Simulation summary

At the GGA-PBE level, Ga<sub>2</sub>InScO<sub>6</sub> (space group R3) shows a computed bandgap energy of 2.6 eV.

Experiment gives unstrained ZrO2 (tetragonal, P42/nmc) a static permittivity of 26 (ceramic, 298 K, at 100 kHz). According to GGA-PBEsol, ZrO2 (space group P42/nmc) (+3% uniaxial strain along [110]) has an ε<sub>s</sub> of 83.

According to HSE06, InMn<sub>2</sub>NaTe<sub>4</sub> (space group I-42m) has a computed smallest valence-to-conduction band gap at the same k-point of 2.600 eV and a largest local spin magnetic moment μ<sub>spin</sub> of 4.448 Bohr magnetons.

In the lab, TiO2 (P42/mnm) shows a highest zone-centre phonon of 826 cm⁻¹ (rutile, Raman). At the r²SCAN level, rutile titanium dioxide (space group P4<sub>2</sub>/mnm) (remark: without LO-TO splitting) shows a top zone-centre optical mode of 811 1/cm.

According to HSE06@PBE, MgZn5S6 (space group R3) has a computed bandgap energy of 3.6 eV.

At the PET-MAD-S 1.6 (machine-learned potential) level, Ga<sub>3</sub>In<sub>3</sub>As<sub>5</sub>Sb (space group Cm) shows a K<sub>0</sub> of 56 GPa.

According to GGA-PBE, ordered In0.5Ga0.25Al0.25P0.5As0.5 (space group No. 1) has a ρ<sub>calc</sub> of 4.479 g/cm3, an average distance from each atom to its closest neighbor of 2.457 Å, a lattice parameter a of 7.931 Å, a length of lattice vector b of 7.947 Å and a c of 8.232 Å.

According to r²SCAN, a 2D sheet of SnTiSSe<sub>3</sub> (uniaxially strained by +2% along a shortest lattice vector) has a lattice parameter a of 3.721 Å, a length of lattice vector b of 6.435 Å, an average distance from each atom to its closest neighbor of 2.544 Å, a distance between the outermost atomic planes of 3.091 Å, a minimum distance from S to its nearest neighbors of 2.393 Å and a maximum first-shell bond length around sulfur of 2.612 Å.

In experiments on CoFe (Pm-3m), the saturation moment per atom is 2.35 μB (CuZn type, 0 K, ordered state). At the r²SCAN level, B2 CoFe (space group Pm-3m) shows a net magnetization of 2.4 μ_B/atom.

According to r²SCAN, Si<sub>5</sub>C<sub>4</sub>Ge (space group R3m) (remark: doubtful: it includes the strain energy of another functional's geometry) has a ΔH<sub>f</sub> of 0.0 eV per atom.

According to GGA-PBE, Zn<sub>7</sub>MgO<sub>8</sub> (space group R3m) (under biaxial strain of -1.5% in the (10-10) plane) has a computed bandgap energy of 0.8 eV.

At the GGA-PBE level, marcasite-type ruthenium diarsenide (space group Pnnm) (+3% biaxial (001) strain at constant perpendicular cell length) shows an energy difference ΔE with respect to the unstrained lattice of 36.94 meV per atom and an average of the two in-plane principal stresses (tension taken as positive) of 10.70 GPa.

According to GGA-PBEsol, AlSc<sub>3</sub>N<sub>4</sub> (space group P-43m) (under uniaxial strain of -1.5% in the [110] direction) has an average electron effective mass of 0.50 m_0.

At the MACE-MPA-0 (machine-learned potential) level, Ti<sub>2</sub>ZrHfO<sub>8</sub> (space group C2/m) shows a V/N of 12 Å³ per atom.

At the GGA-PBEsol level, InNiLi<sub>2</sub> (space group F-43m) (using the Li<sub>2</sub>PdIn cell parameters) (remark: without LO-TO splitting) shows a top zone-centre optical mode of 373 1/cm.

Measurements on AlSb (F-43m) find a smallest direct gap of 2.3 eV (300 K). At the GGA-PBE level, wurtzite aluminum antimonide shows a computed smallest valence-to-conduction band gap at the same k-point of 0.951 eV.

According to rigid-ion Morse (force field), ZrTi3O8 (space group C2/m) (+2% biaxial strain in the (001) plane) has an energy difference ΔE with respect to the unstrained lattice of 10.07 meV per atom and an average of the two in-plane principal stresses (tension taken as positive) of 7.177 GPa.

According to PET-OMat-S (machine-learned potential), MnIrB2P2 (space group P1) (remark: doubtful: this method may have relaxed the cell to another structure than the given one) has an isotropic shear modulus μ (Hill approximation) of 72.65 GPa, a modulus of elasticity (Hill average) of 194.8 GPa, a Poisson's ratio (Voigt–Reuss–Hill average) of 0.340, a longitudinal sound speed in the polycrystalline material of 6.099 km/s, an aggregate shear-wave velocity V<sub>S</sub> of 3.001 km/s and a Debye characteristic temperature from elastic data of 446.4 K.

At the GGA-PBEsol level, InGa<sub>2</sub>PSb<sub>2</sub> (space group P3m1) shows a V/N of 28 Å³ per atom.

At the r2SCAN+rVV10 level, HfAl<sub>2</sub>CaO<sub>6</sub> (space group P4/mmm) shows a hole effective mass m<sub>h</sub>* harmonically averaged over directions of 0.821 m_0, an isotropic shear modulus μ (Hill approximation) of 152.1 GPa, a modulus of elasticity (Hill average) of 372.0 GPa, a second-order elastic constant C<sub>11</sub> of 421.1 GPa and a second-order elastic constant C<sub>12</sub> of 133.7 GPa.

According to PBE+D3(BJ), LiGeNO (space group Pca2<sub>1</sub>) (using the LiSiNO cell parameters) has a computed smallest valence-to-conduction band gap at the same k-point of 3.795 eV.

According to SevenNet-l3i5 (machine-learned potential), RuZrPb<sub>2</sub>O<sub>6</sub> (space group I4mm) has a ΔH<sub>f</sub> of -1.7 eV per atom.

According to GGA-PBE, NiRuTiSi<sub>2</sub> (space group I-4m2) has a ρλ along the c-axis of 8.187 10⁻¹⁶ Ω m².

At the MACE-MPA-0 (machine-learned potential) level, TiSi<sub>3</sub>O<sub>8</sub> (space group C2) shows a V/N of 17 Å³ per atom.

According to GGA-PBEsol, AuHg (space group P63/mmc) (on the lattice of AuSn) has an average distance from each atom to its closest neighbor of 2.815 Å and a mean Hg-site bond distance (CN = 6) of 2.861 Å.

According to LDA, TiTa2NbC4 (space group Cmmm) (-1.6% biaxial strain in the (001) plane) has a maximum first-shell bond length around titanium of 2.167 Å and a strain along the (001) plane normal of 0.993 %.

According to r²SCAN, Ti<sub>2</sub>SnO<sub>6</sub> (space group C222) has an average electron effective mass of 1.59 m_0.

According to r2SCAN+D3(BJ), selenium (space group P3<sub>1</sub>21) (under biaxial strain of +1% in the (0001) plane) (remark: doubtful: it relaxed to a cell whose proportions differ from the given one's by over 8%) has an energy difference ΔE with respect to the unstrained lattice of 0.026 meV per atom and an average of the two in-plane principal stresses (tension taken as positive) of 0.197 GPa.

When unstrained CsI (Pm-3m) is measured, the highest zone-centre phonon is 63.7 cm⁻¹ (give or take 1.7). According to GGA-PBE, CsCl-type CsI (space group Pm-3m) (-1.2% biaxial strain in the (110) plane) (remark: without LO-TO splitting) has a top zone-centre optical mode of 53 1/cm.

At the PW91 level, a 2D sheet of tin monoselenide shows an electron affinity (EA) of 3.4 eV.

According to SCAN, Sn<sub>2</sub>GeSiSe<sub>8</sub> (space group Cmm2) has an electronic density of states near the Fermi level (within about 0.4 eV) of 0.355 states/eV per atom.

At the r2SCAN+rVV10 level, palladium silicide (space group Pnma) shows an electronic density of states near the Fermi level (within about 0.4 eV) of 0.186 states/eV per atom.